DFT results

PBEsol predicts that Au5 In1 (space group P-6m2, hexagonal) has an E_f of 0.02 eV per atom. r²SCAN predicts that Au1 Bi1 Sr1 (space group P-6m2, hexagonal) has an E_f of -0.80 eV per atom. vdW-DF-C09 gives Al3 Au1 Cu1 Ni1 Zr3 (space group P-6, hexagonal) an E_f of -0.60 eV per atom. PBEsol gives Cu2ZnSnS4 (space group I-42m) an E_f of -0.49 eV per atom. When Cu2ZnSnS4 (I-4) is measured, the formation enthalpy is -468 kJ/mol, or -0.606 eV per atom (at 298 K, by reaction calorimetry from simple sulphides). SCAN+rVV10 predicts that HfTeH2 (space group R-3m) has an E_f of -0.59 eV per atom. rMS-RPBEl predicts that Mo3Te5Se (space group R3) (remark: doubtful: it includes the strain energy of another functional's geometry) has an E_f of -0.21 eV per atom. SevenNet-l3i5 (machine-learned potential) predicts that CoRh2Pd (space group I-4m2) has an E_f of 0.14 eV per atom. PBEsol predicts that AlBiS2 (space group P2/c) has an E_f of -0.82 eV per atom. PBEsol predicts that C1 Ga2 Sc6 (space group Fm-3m, cubic) has an E_f of -0.55 eV per atom. TPSS predicts that Ca6 S6 Se2 Sn1 (space group Fm-3m, cubic) has an E_f of -1.86 eV per atom. r2SCAN+SOC predicts that CaPtN (space group P42/mmc) has an E_f of -0.83 eV per atom. r2SCAN+D3(BJ)-ATM predicts that Cu2Ga2Ge (space group P-3m1) has an E_f of 0.10 eV per atom.